{"compound": "Mg2STe", "space_group": "I-42d", "system": "(110) surface, 4.3 Å film", "method": "MS1", "theoretical minimum vertical band gap [eV]": 3.874}
{"compound": "MgGeN2 (magnesium germanium nitride)", "space_group": "P21/c", "system": "(010) facet, 9.8-Å-thick slab", "method": "HSE12", "theoretical minimum vertical band gap [eV]": 3.856, "expt.": "MgGeN2 (Pna21): band gap = 4.28 eV (film, optical transmittance)"}
{"compound": "OsRuSrO6", "space_group": "P312", "method": "DFT-HSE06", "remark": "doubtful", "theoretical minimum vertical band gap [eV]": 1.062, "highest spin magnetic moment among all atomic sites [μ_B]": 1.467}
{"compound": "Zn2HgMgTe4", "space_group": "P3m1", "method": "DFT-HSE06", "theoretical minimum vertical band gap [eV]": 1.298, "directionally averaged hole effective mass (harmonic mean) [m_0]": 0.263}
{"compound": "TiSnS3Se", "space_group": "Pm", "method": "HSE06+D3", "theoretical minimum vertical band gap [eV]": 1.224}
{"compound": "CaO3", "system": "(010) film, about 9 Å thick, with Se for the outermost O", "method": "HSE12s", "theoretical minimum vertical band gap [eV]": 3.118}
{"compound": "MgLiCl2Br(010) surface", "space_group": "P21/m", "system": "7.5-Å-thick slab", "method": "DFT-PBEsol", "theoretical minimum vertical band gap [eV]": 5.064}
{"compound": "ordered AgCl0.5Br0.5(110) surface", "space_group": "I-42d", "system": "6.4-Å-thick slab", "method": "DFT-HSE06", "theoretical minimum vertical band gap [eV]": 3.119}